With PBEsol+U, we obtain for CaSnO3 in R-3, no. 148 an average volume per atom of 13.6 Å3/atom. When it is measured, the volume is 13.29 Å³/atom (diffraction).
Calculations on the (010) surface of WMo3 in Cmmm, no. 65 (6.7 Å thick) with PBE (remark: doubtful) yield a near-Fermi-level density of states (DOS, window half-width ≈ 0.2 eV) of 1.144 states/eV per atom.
Calculations on the In_Ge defect in GeSiC2 in P-4m2, no. 115 (1 out of 8) with PBE (remark: doubtful) yield a total spin moment ms of the cell of 0.374 μB and a highest spin magnetic moment among all atomic sites of 0.018 μB.
Calculations on the H_i^0 defect in PaN in Fm-3m, no. 225 (simulation box of 32 atoms) with r2SCAN yield a greatest distance moved by any host atom of 0.100 Å.
Calculations on Cu3Ni5 in I4/mmm with SevenNet-l3i5 (machine-learned potential) yield an incompressibility of 171 GPa.
With PBEsol, we obtain for the (110) surface of Mn2CoAu in P4/mmm (4.2 Å film) (remark: not the ground state) a magnetic moment per atom of 2.32 Bohr magnetons per atom.
Calculations on CdMnCl4 in C2/m, no. 12 with rev-vdW-DF2 yield a mean layer spacing of 5.799 Å.
With PBE, we obtain for the (11-20) surface of CaGaGeH in P3m1, no. 156 (6.2 Å thick) a computed bandgap of 0.41 eV.